Within r2SCAN, ScHfPt2In (P4_2/mnm, No. 136) is found to have a density of 12.70 g/cm3, an energy relative to the most stable decomposition products of 7 meV per atom, an energy of cohesion of 5.93 eV/atom and a density of states at the Fermi level of 0.58 per eV per atom. Within r2SCAN, TiMoB8 (Pmmm, No. 47) is found to have a density of 4.50 g/cm3, an energy relative to the most stable decomposition products of 274 meV per atom, an energy of cohesion of 6.18 eV/atom and a density of states at the Fermi level of 0.21 per eV per atom. As measured, AgCrSe2 (R3m) has a band gap of 0.5 eV (ordered layered phase, single crystal, optical conductivity from reflectivity). Within HSE06, AgCrSe2 (silver chromium diselenide) (R3m, No. 160) is found to have a calculated bandgap of 1.25 eV. Within r2SCAN+rVV10 fit to orders, mean field, Mg3NiO4 (Pm-3m, No. 221) (transition: Néel) is found to have a mean-field Néel temperature T_N from energy mapping of 763 K. Within r2SCAN, NiIrP (P4/nmm, No. 129) is found to have a magnetic moment of 0.00 Bohr magnetons per atom. Within PBE, YbIr3B2 (P6/mmm, No. 191) is found to have a density of 15.86 g/cm3, an energy relative to the most stable decomposition products of -12 meV per atom, an energy of cohesion of 6.62 eV/atom and a density of states at the Fermi level of 0.68 per eV per atom. Within r2SCAN+rVV10, Nd3Au3Sb4 (I-43d, No. 220) is found to have a formation energy per atom of -1.01 eV/atom. Experiment gives BPO4 (P3121) a volume of 9.48 Å³/atom (diffraction). Within r2SCAN, BPO4 (boron orthophosphate) (C222_1, No. 20) is found to have a volume of 10.2 Å³/atom. Within r2SCAN, MoAl5BC3 (P3m1, No. 156) is found to have a density of 3.92 g/cm3, an energy relative to the most stable decomposition products of 180 meV per atom, an energy of cohesion of 5.38 eV/atom and a density of states at the Fermi level of 0.06 per eV per atom. BaCrTeO6 (C2, No. 5) was studied in r2SCAN+U, where its max. atomic moment equals 1.69 μB, its saturation magnetisation μ_0M_s equals 0.00 T and its E(lowest non-FM order) − E(FM) equals -2 meV per magnetic atom. Within r2SCAN+rVV10, Lu2MgSe4 (P4_122, No. 91) is found to have a bulk modulus K of 52 GPa. Within r2SCAN, MgNiSe2 (P-3m1) is found to have a volume of 18.6 Å³/atom. Within r2SCAN, Li2Mn4Au3 (Amm2, No. 38) is found to have a formation energy per atom of -0.33 eV/atom. BaZrSe3 (barium zirconium selenide) (Cmcm, No. 63) was studied in r2SCAN+rVV10, where its magnetic moment equals 0.00 Bohr magnetons per atom. AgAlSi2P4 (I-42m, No. 121) was studied in HSEsol, where its calculated bandgap equals 1.31 eV. Within vdW-DF3-opt2, TlNbOBr4 (C2, No. 5) is found to have a volume of 26.9 Å³/atom.